Simulation summary

[G0W0@r²SCAN (with r²SCAN's spin-orbit coupling added)] AgAlTeS (No. 9): calculated least direct gap by G0W0 with spin-orbit coupling = 2.66 eV, calculated excess of the least direct gap over the band gap by G0W0 with spin-orbit coupling = 0.00 eV
[HSE06] Y₃GaO₆ (No. 36): calculated band gap = 5.4 eV; vs lab value: band gap = 5.49 eV (powder, UV-visible absorption)
[HSE06] Ca₂IrO₅ (No. 62): calculated least direct gap = 1.93 eV
[r²SCAN] CaZn₄S₅ (No. 156): density = 3.57 g/cm³, energy above competing phases = 131 meV/atom, cohesive energy = 3.42 eV/atom
[the RPA on the rivals' mixture (on r²SCAN's orbitals)] ScNiB2 (Pnma): energy above the rivals' mixture by the RPA = 114 meV per atom
[r²SCAN, against HSE06's band edges] rhombohedral perovskite LaAlO₃, interstitial sodium (Naᵢ): defect's donor level, below the conduction-band bottom = 0.60 eV, defect's deepest level, from the nearer band edge = 0.60 eV
[r²SCAN] Pb4ZnTiNb2O12 (Pm): volume = 14 Å³/atom
[r²SCAN] Ba₆GeO₈ (No. 225): energy of formation = -2.5 eV/atom